{"formula": "tetragonal Ca2MnPd3As4", "sg": "No. 115", "case": "neutral Mn on the Pd site (Mn_Pd) (4-fold site), periodic cell with 30 atoms", "xc": "DFT-r2SCAN", "average outward displacement of the defect's nearest neighbors [Å]": -0.036, "max. displacement of host atoms [Å]": 0.101}
{"formula": "Si7C4Ge3", "sg": "R3", "case": "N substituting for C (site 2 of 2), 25% N", "xc": "HLE17", "calculated widest band gap in the vicinity of the Fermi level [eV]": 1.246, "calculated occupied-unoccupied gap [eV]": 0.000}
{"formula": "orthorhombic ordered In0.25Al0.75P0.75As0.25", "sg": "No. 25", "case": "C dopant on a P site (C_P) (site 3 of 3), 1/12 substitution", "xc": "DFT-r2SCAN", "length of lattice vector a [Å]": 3.944, "lattice constant b [Å]": 3.908, "lattice parameter c [Å]": 11.21, "⟨d⟩ from the doped site to its 4 NNs [Å]": 2.013, "change in average atomic volume [%]": -3.252}
{"formula": "defect stannite ZnGa2Se4", "case": "Ge dopant on a Ga site (Ge_Ga), 1/10 substitution", "xc": "r²SCAN+D3(BJ)-ATM", "substitution energy [eV]": 2.0}
{"formula": "tetragonal Sc5SiSe4", "sg": "No. 87", "xc": "PET-OMAD-S (machine-learned potential)", "remark": "without LO-TO splitting", "highest optical phonon frequency at Γ [1/cm]": 369}
{"formula": "orthorhombic BaIr2Sn2", "sg": "No. 70", "case": "(010)-oriented surface, t_film = 5.8 Å", "xc": "DFT-r2SCAN", "surface energy σ [J m⁻²]": 1.0}
{"formula": "orthorhombic Ba2Au2Sn", "sg": "No. 71", "case": "(100)-oriented surface, t_film = 4.8 Å", "xc": "HSEsol", "calculated band gap [eV]": 0.4}
{"formula": "HfTiGe", "sg": "I4/mmm", "case": "(001) surface, 22.1 Å film", "xc": "WC", "E_vac − EF [eV]": 3.1}
{"formula": "orthorhombic InS", "sg": "Pnnm", "case": "Pd substituting for S, 1 in 16", "xc": "PBEsol+DMFT", "maximum PM-phase persistent d-shell moment [μ_B]": 0.000, "largest equal-time local magnetic moment of any d shell [μ_B]": 0.583}
{"formula": "stishovite (SiO2)", "sg": "P42/mnm", "expt.": "optical gap = 8.75 eV (single crystal, 290 K, optical absorption threshold)", "xc": "WC", "calculated widest band gap in the vicinity of the Fermi level [eV]": 5.526, "calculated occupied-unoccupied gap [eV]": 5.526}
{"formula": "infinite-layer SrCuO2", "sg": "No. 123", "case": "Y dopant on a Sr site (Y_Sr), 1/8 substitution", "xc": "r²SCAN+SOC", "density of states N(E) averaged over approximately EF ± 0.4 eV [states/eV per atom]": 0.168}
{"formula": "orthorhombic FeRh2Al8", "sg": "No. 71", "case": "(001)-oriented surface, t_film = 16.0 Å", "xc": "DFT-r2SCAN", "remark": "not the ground state", "surface energy σ [J m⁻²]": 1.8}
{"formula": "hexagonal Hf5Si3", "sg": "No. 193", "case": "Ca dopant on a Hf site (Ca_Hf) (15-fold site), 1/20 substitution", "xc": "PET-OMat-S (machine-learned potential)", "substitution energy [eV]": 1.4}
{"formula": "tetragonal Cu2ZnGeTe4", "sg": "No. 121", "case": "Pd dopant on a Cu site (Pd_Cu), 1/10 substitution", "xc": "DFT (LDA)", "remark": "doubtful: it includes the strain energy of another functional's geometry", "substitution energy [eV]": 0.1}
{"formula": "tetragonal Co4Ga3Ge", "sg": "No. 123", "case": "(110)-oriented surface, t_film = 6.0 Å", "xc": "HSE12", "remark": "doubtful: it includes the strain energy of another functional's geometry", "surface energy σ [J m⁻²]": 0.5}
{"formula": "tetragonal YHfCu4", "sg": "No. 123", "case": "Ag dopant on a Cu site (Ag_Cu) (10-fold site), 3.12% Ag doping", "xc": "DFT-r2SCAN", "density of states N(E) averaged over approximately EF ± 0.4 eV [states/eV per atom]": 0.360}